Simulation summary

Co, (0001)-cut slab, ~8 Å thick, outermost Co replaced by Fe / RPBE / net moment: 2.17 μB per atom
ordered Sn₀.₃₇₅Si₀.₁₂₅Ge₀.₅ (No. 156), manganese dopant on a silicon site (Mn(Si)), 1 in every 4 substituted / r²SCAN+rVV10 / density of states within about 0.4 eV of the Fermi level: 0.132 states/eV per atom / spin polarisation near the Fermi level: 34.08 % / net spin moment of the cell: 3.364 μB / largest spin moment on one atom: 3.716 μB
2H-MoS2 (P63/mmc), neutral Mo vacancy, under +2.4% of biaxial strain in the (0001) plane, 24-atom cell, Mo-rich / DFT (LDA) (remark: doubtful: it includes the strain energy of another functional's geometry) / defect formation energy: 7.02 eV
BiSbSTe₂ (No. 160), two-dimensional structure, 3-layer / PBE+D3(BJ) / cleavage energy: 0.44 J/m²
SnSi3Ge4 (P3m1), P substituting for Ge (site 2 of 4), 1 in 16 / DFT (r2SCAN) / density of states within about 0.4 eV of the Fermi level: 0.121 states/eV per atom
KNaGe7 (P3m1), (11-20) surface, 9.4 Å film / DFT-PBE (remark: doubtful: the gap is so narrow that the bands may be crossed or inverted) / theoretical band gap: 0.05 eV
TiNiCu intermetallic (No. 107), palladium dopant on a nickel site (Pd(Ni)), 1 in every 9 substituted / DFT-PBE (remark: doubtful: it includes the strain energy of another functional's geometry) / substitution energy: -0.19 eV
Y2ScInN4 (R3m) / PET-MAD-S 1.6 (machine-learned potential) / lowest optical phonon at the zone centre (negative if imaginary): 94.58 cm⁻¹
orthorhombic PdSe₂ / DFT-PBE / volume: 20.5 Å³ per atom [expt.: volume = 21.20 Å³/atom (diffraction)]
beryllium silver gallium sulfide BeAgGaS₃ (No. 2) / DFT (LDA) (remark: without LO-TO splitting) / top optical phonon: 636 cm⁻¹
strontium gold selenide SrAu₂Se₄ (No. 88) / DFT (LDA) / lattice constant a: 7.385 Å / lattice constant c: 12.52 Å
Zr2CS MAX phase (P63/mmc), (11-20) surface, 6.8 Å film / r²SCAN+rVV10 (remark: doubtful: it includes the strain energy of another functional's geometry) / surface energy: 2.58 J/m²
hafnium tin selenide HfSn₂Se₆ (No. 12), two-dimensional structure, 2-layer / HSE06@PBE / theoretical smallest direct gap: 1.496 eV
tungsten ruthenium nitride WRuN (No. 129) / DFT-PBEsol / lowest optical phonon at the zone centre (negative if imaginary): 82.90 cm⁻¹
CaCd₃ intermetallic (No. 221) / DFT (r2SCAN) / density of states within about 0.2 eV of the Fermi level: 0.533 states/eV per atom
beryllium chloride BeCl₂ (No. 164), two-dimensional structure, 1 layer thick / rSCAN / ionization potential: 8.04 eV